Computed values

At the DFT-HSE06 level, Pd$_6$GeSi$_2$ (space group P$\bar{6}$2m, no. 189) shows an electronic density of states near the Fermi level (within about 0.2 eV) of 0.157 states/eV per atom. At the DFT-HSE06 level, Cu$_2$HgGeSSe$_3$ (space group Cm, no. 8) (at 2 gigapascals) shows a volume per atom of 21.9 Å3/atom. At the vdW-DF-cx level, Hg$_3$Te$_2$I$_2$ (space group I2$_1$3, no. 199) (remark: without LO-TO splitting) shows a highest-frequency Γ mode without LO–TO splitting of 176 1/cm. At the DFT-HSE06 level, W4Nb2C3Si3 (space group P3m1) shows an E$_f$ of -0.14 eV atom⁻¹. According to DFT-PBEsol, MgMn3Se2Te2 (space group P3m1) (at 8 GPa) has a volume per atom of 20.9 Å3/atom. According to DD-r2SCANH+SOC, K2Ag2ZrS4 (space group C222) has a calculated band gap E$_g$ of 3.61 eV. According to DFT-PBEsol, Ti2WAl3 (space group R-3m) has a single-crystal elastic constant C33 of 294.6 GPa, a single-crystal elastic constant C44 of 109.7 GPa, an orientationally averaged unscreened plasma frequency of 3.375 eV, a basal-plane Drude plasma energy ħω_p of 2.759 eV, a c-axis Drude plasma frequency of 4.354 eV and a directionally averaged resistivity–mean free path product of 13.48 10⁻¹⁶ Ω m². At the DFT-PBEsol level, Tl$_2$ZrF$_6$ (space group P$\bar{3}$m1, no. 164) (ε$_{biax}$ = +1% in the (0001) plane) (remark: without LO-TO splitting) shows a highest-frequency Γ mode without LO–TO splitting of 563 1/cm. At the DFT-PBEsol level, Ba$_2$CaAl (space group P4/mmm, no. 123) shows a resistivity ρ at 300 K of 62.7 uOhm cm. At the DFT-PBEsol level, CaYAgZn (space group F$\bar{4}$3m, no. 216) (remark: without LO-TO splitting) shows a highest-frequency Γ mode without LO–TO splitting of 195 1/cm. According to DFT-PBEsol, In$_3$N$_2$P (space group P3m1, no. 156) (uniaxially strained by +3% along [11$\bar{2}$0]) has a calculated band gap E$_g$ of 0.00 eV. At the PET-OMAD-S (machine-learned potential) level, PtCu$_3$ (space group Pm$\bar{3}$m, no. 221) (uniaxially strained by +2% along [110]) shows a volume per atom of 12.4 Å3/atom. According to vdW-DF-cx, Ti$_4$Ir (space group I4/m, no. 87) has a volume per atom of 15.7 Å3/atom. At the AM05 level, SrPd$_2$SnP (space group I4mm, no. 107) shows an E$_f$ of -0.77 eV atom⁻¹. At the DFT-HSE06 level, La2PtPdP2 (space group P-6m2) (+1% biaxial strain in the (0001) plane) shows a volume per atom of 21.1 Å3/atom. According to DFT-PBEsol, ZrVP (space group P-62m) (remark: without LO-TO splitting) has a highest-frequency Γ mode without LO–TO splitting of 415 1/cm. According to HSE12, 1T-NbTe2 (space group P-3m1) (+0.75% uniaxial strain along [11-20]) has an electronic density of states near the Fermi level (within about 0.2 eV) of 0.490 states/eV per atom and an average v$_F$ of 5.839 10⁵ m/s. When unstrained SiC (3-layer polytype, F-43m) is measured, the highest zone-centre phonon is 795 cm⁻¹ (Raman). At the BEEF-vdW level, SiC (space group P3m1, no. 156) (ε$_{biax}$ = -1.5% in the (11$\bar{2}$0) plane) (remark: without LO-TO splitting) shows a highest-frequency Γ mode without LO–TO splitting of 945 1/cm. According to vdW-DF2, Pb2MnTeO6 (space group Fm-3m) (remark: not the ground state) has a maximum site-projected spin moment of 2.761 Bohr magnetons. According to DFT-HSE06, TiNbMoGe (space group P4mm, no. 99) has an electronic density of states near the Fermi level (within about 0.2 eV) of 0.545 states/eV per atom, an average v$_F$ of 4.063 10⁵ m/s, a Hill shear modulus of 89.21 GPa, an E$_{Hill}$ of 231.6 GPa, a single-crystal elastic constant C11 of 283.1 GPa and a single-crystal elastic constant C12 of 155.4 GPa. At the MACE-MPA-0 (machine-learned potential) level, Rb$_2$CuAuC$_4$ (space group Pmmm, no. 47) (at 0.5 gigapascals) (remark: without LO-TO splitting) shows a highest-frequency Γ mode without LO–TO splitting of 2005 1/cm. According to DFT-r2SCAN, SiGeO$_4$ (space group Cc, no. 9) (+1.6% biaxial (001) strain at constant perpendicular cell length) has a static ε$_r$ of 4.3. In the lab, Cd0.75Hg0.25Te (alloy, F-43m) shows an optical gap of 1.03 eV (film, electrodeposited, annealed at 300 C, optical absorption). At the MGGAC level, Cd$_3$HgTe$_4$ (space group P$\bar{4}$3m, no. 215) shows a calculated band gap E$_g$ of 1.56 eV. According to DFT-r2SCAN, SrCu$_2$Ga$_3$ (space group P6/mmm, no. 191) (in the SrPd$_2$Ga$_3$ lattice) has a mean NN distance of 2.736 Å and a mean bond length between the Cu site and its 6 nearest neighbours of 2.645 Å.